{"compound": "Fe₃Ru₅Co₂Ni₄", "space_group": "No. 38", "method": "PET-OMat-S (machine-learned potential)", "G_Hill [GPa]": 109.7, "E_VRH [GPa]": 261.5, "highest zone-center phonon frequency of the computed cell [1/cm]": 257.8, "Poisson's ratio (Hill)": 0.192, "polycrystalline P-wave velocity [km/s]": 5.317, "S-wave velocity of the polycrystalline material [km/s]": 3.284}
{"compound": "Ba4PbAt4", "space_group": "C2/m", "system": "(001) surface, 10.6 Å film", "method": "hybrid DFT (HSE06)", "calculated Eg^dir [eV]": 0.979}
{"compound": "Sc₂Mo₂B₃", "space_group": "No. 2", "method": "DFT (LDA)", "DOS within ~0.4 eV of EF [states/eV per atom]": 0.504}
{"compound": "PdAg2", "space_group": "I4/mmm", "system": "(001) surface, 11.8 Å film", "method": "DFT (r2SCAN)", "⟨dNN⟩ [Å]": 2.800, "separation of the film's two opposite outermost atomic planes [Å]": 9.780, "shortest interatomic distance [Å]": 2.793}
{"compound": "Zr₂ZnN", "space_group": "No. 166", "system": "hafnium replacing zirconium, 1/14 substitution", "method": "r2SCAN-L", "DOS within ~0.4 eV of EF [states/eV per atom]": 0.468}
{"compound": "MgLaZnIn(110) surface", "space_group": "No. 216", "system": "5.1 Å thin film", "method": "r2SCAN+SOC", "remark": "doubtful: it includes the strain energy of another functional's geometry", "E_surf [J/m²]": 0.8}
{"compound": "CsAg₂Br₂Cl", "space_group": "No. 40", "method": "SevenNet-l3i5 (machine-learned potential)", "S-wave velocity of the polycrystalline material [km/s]": 0.957, "Debye characteristic temperature from elastic data [K]": 96.44}
{"compound": "Ti5Rh4Pd", "space_group": "P4/mmm", "system": "(101) surface, 11.5 Å film", "method": "PET-MAD-S 1.6 (machine-learned potential)", "E_surf [J/m²]": 2.3}
{"compound": "GdRuSi(100) surface", "space_group": "No. 129", "system": "8.3 Å thin film", "method": "v2-sregTM", "work function [eV]": 3.7}
{"compound": "V₅Te₄", "space_group": "No. 87", "method": "DFT (r2SCAN)", "remark": "doubtful", "magnetization M [Bohr magnetons per atom]": 1.0}
{"compound": "InGaSe2", "space_group": "R3m", "system": "Cd substituting for Ga (site 1 of 2), 1 in 8", "method": "PBEsol+D3", "remark": "doubtful: it includes the strain energy of another functional's geometry", "substitutional energy [eV]": 0.7}
{"compound": "Ba₂SrZn₂Ga₂", "space_group": "No. 166", "system": "neutral strontium-site vacancy, pure-element reservoirs, 28-atom supercell", "method": "DFT (PBEsol)", "E_form [eV]": 3.0}
{"compound": "Ti6WIr5", "space_group": "Cmmm", "system": "(010) surface, 6.4 Å film", "method": "SOGGA", "DOS within ~0.2 eV of EF [states/eV per atom]": 0.900}
{"compound": "NiAs-type aluminum phosphide", "space_group": "No. 194", "system": "lithium replacing aluminum, 1/18 substitution", "method": "DFT (r2SCAN)", "lattice parameter a [Å]": 3.596, "lattice parameter c [Å]": 5.691, "average distance from the dopant site to its 6 nearest neighbors [Å]": 2.582, "relative change in volume per atom [%]": 0.037}
{"compound": "MnPtAl", "space_group": "No. 194", "method": "BEEF-vdW", "magnetization M [Bohr magnetons per atom]": 1.1}
{"compound": "Y₃Sc₇(110) surface", "space_group": "No. 12", "system": "9.0 Å thin film", "method": "hybrid DFT (HSE06)", "DOS within ~0.2 eV of EF [states/eV per atom]": 1.357}
{"compound": "NbSiSb", "space_group": "No. 129", "system": "gallium replacing antimony, 1/8 substitution", "method": "DFT (r2SCAN)", "substitutional energy [eV]": 0.1}
{"compound": "Mg2SeTe", "space_group": "P4/mmm", "system": "(110) surface, 11.4 Å film", "method": "hybrid DFT (HSE06)", "VBM depth below vacuum [eV]": 5.7}
{"compound": "Lu₃Pd₄", "space_group": "No. 148", "system": "neutral palladium-site vacancy (site 3 of 3), lutetium-rich, 28 atoms/cell", "method": "DFT (r2SCAN)", "E_form [eV]": 0.1}
{"compound": "HfPtGa₆", "space_group": "No. 166", "system": "neutral platinum-site vacancy, simulation box of 32 atoms", "method": "r2SCAN+SOC", "DOS within ~0.4 eV of EF [states/eV per atom]": 0.326}
{"compound": "Ta₃WMo₈(001) surface", "space_group": "No. 71", "system": "9.5 Å thin film", "method": "DFT (r2SCAN)", "work function [eV]": 4.0}
{"compound": "Sc5Si3", "space_group": "P63/mcm", "method": "DFT (PBEsol)", "lattice parameter a [Å]": 7.831, "lattice parameter c [Å]": 5.754, "experiment": "a = 7.861, c = 5.812 Å (cell quoted from ICSD entry 23932)"}
{"compound": "VIr5", "space_group": "Cmmm", "system": "(100) surface, 7.6 Å film", "method": "DFT (r2SCAN)", "E_surf [J/m²]": 3.4}
{"compound": "vacancy-ordered double perovskite cesium hexabromostannate(111) surface", "system": "18.7 Å thin film", "method": "PBE0@PBE", "calculated Eg [eV]": 3.4}